According to DFT (LDA), Mg8S3O5 in C2 has an atomic volume of 15 A^3/atom.

At the DFT-PBEsol level, fluorite-type Ga2Pt shows an atomic volume of 17 A^3/atom. Measurements on it find a volume of 17.21 Å³/atom (diffraction).

According to DFT-PBEsol, Mo3NbTa4C6 in Pm, No. 6 has an atomic volume of 12 A^3/atom.

At the DFT-r2SCAN level, ZnRh2O4 in Fd-3m shows an atomic volume of 11 A^3/atom. When it is measured, the volume is 11.12 Å³/atom (diffraction).

According to PBE+D3(BJ), ordered Hf0.5Zr0.5S2 in C2/m, No. 12 has an atomic volume of 22 A^3/atom.

At the DFT-r2SCAN level, Sn2Zn4SiGeN8 in P1, No. 1 shows an atomic volume of 12 A^3/atom.

At the PET-OMat-S (machine-learned potential) level, ordered PdSe0.75S1.25 in R3, No. 146 shows an atomic volume of 19 A^3/atom.

According to MACE-MPA-0+D3(BJ) (machine-learned potential), MgSn5O6 in Pmm2 has an atomic volume of 18 A^3/atom.

At the PET-OMAD-S (machine-learned potential) level, Sn2AuLi in P-3m1, No. 164 shows an atomic volume of 22 A^3/atom.

According to DFT-PBEsol, wolframite-type TaScO4 has an atomic volume of 12 A^3/atom.

According to PET-MAD-S 1.6 (machine-learned potential), hcp Al in P63/mmc has an atomic volume of 16 A^3/atom. Experiment gives Al (Fm-3m) a volume of 16.60 Å³/atom (diffraction).

At the DFT-r2SCAN level, Sc5InN6 in C2/m shows an atomic volume of 12 A^3/atom.